Calculated properties

When tetragonal BiOBr in P4/nmm is calculated with RPBE+D3, the calculated minimum direct band gap is 2.348 eV. Measurements on BiOBr (P4/nmm) find a smallest direct gap of 3.0 eV (293 K, optical absorption).
We ran HSE06@PBE on Cs2ZnS2 in Ibam, no. 72 and found that its calculated minimum direct band gap is 4.182 eV.
We ran r2SCAN+D3(BJ) on AlBN2 in P-6m2, no. 187 and found that its calculated minimum direct band gap is 2.992 eV.
When cubic BaTiO3 (+2.25% shear, axes [001] and [110]) is calculated with PBE, the calculated minimum direct band gap is 1.836 eV. As measured, unstrained BaTiO3 (Pm-3m) has a band gap of 3.41 eV (thermal gap from high-temperature equilibrium conductivity (above 600 C), conductivity minimum vs PO2).
We ran HSE06@PBE on SiC in P3m1, no. 156 (biaxially strained by +2.4% in the (10-10) plane) and found that its calculated minimum direct band gap is 3.848 eV. As measured, unstrained SiC (cubic, F-43m) has a smallest direct gap of 6.0 eV (300 K).
We ran r2SCAN on chalcopyrite AgAlS2 and found that its calculated minimum direct band gap is 2.518 eV. Experimentally, it has a band gap of 3.13 eV (single crystal, room-temperature gap).
When Mo2SeTe3 in P3m1, no. 156 (biaxially strained by -0.75% in the (0001) plane) is calculated with HSE06@PBE, the calculated minimum direct band gap is 1.521 eV.
When monoclinic HfO2 in P21/c (-0.5% biaxial strain in the (100) plane) is calculated with GW (G0W0@PBE), the calculated minimum direct band gap is 5.579 eV. Experiment gives unstrained HfO2 (monoclinic, P21/c) a smallest direct gap of 5.61 eV (powder, 300 K, diffuse reflectance).
We ran GW (G0W0@PBE) on Ga2AlSbAs2 in Cm, no. 8 (biaxially strained by +2% in the (001) plane) and found that its calculated minimum direct band gap is 1.095 eV.
We ran HSE06@PBE on H2CdO2 in Cm, no. 8 (under uniaxial strain of +2% in the [100] direction, other dimensions fixed) and found that its calculated minimum direct band gap is 3.293 eV.
We ran PBE0@PBE on AgZnF3 in Pnma, no. 62 and found that its calculated minimum direct band gap is 4.321 eV.
We ran WC on InAlN2 in I4_1/amd, no. 141 (at 9 GPa) and found that its calculated minimum direct band gap is 2.321 eV. Measurements on Al0.5In0.5N (alloy, wurtzite, P63mc) find an optical gap of 2.56 eV (film, sputtered on sapphire, degenerate n-type 10^20-10^21 cm-3, Burstein-Moss shifted).
When SnSiO4 in Pmn2_1, no. 31 (biaxially strained by +1% in the (001) plane) is calculated with GW (G0W0@PBE), the calculated minimum direct band gap is 3.403 eV.
We ran HSE06 on H in I4/mmm, no. 139 (under uniaxial strain of +2.4% in the [001] direction, other dimensions fixed) and found that its calculated minimum direct band gap is 11.25 eV. In the lab, unstrained H2 (solid, P63/mmc) shows an optical gap of 11.1 eV (solid hydrogen, absorption edge, approximate).
When Mg2CdZn2Te5 in Imm2, no. 44 (biaxially strained by -0.75% in the (010) plane) is calculated with LDA, the calculated minimum direct band gap is 1.367 eV.
We ran r2SCAN on YGaN2 in P3m1 and found that its calculated minimum direct band gap is 1.848 eV.